Simulation summary

In experiments on In0.5Ga0.5N (alloy, wurtzite, P63mc), the band gap is 1.75 eV (film, 295 K, optical absorption). r²SCAN gives InGaN2 (P3m1, No. 156) (+3% biaxial strain in the (11-20) plane, other dimensions held) a calculated band gap of 0.30 eV.
Experiment gives Sn2SiS4 (P21/c) a band gap of 2.0 eV (monoclinic). HSE06@PBE gives Sn2SiS4 (P21/c, No. 14) a calculated band gap of 2.52 eV.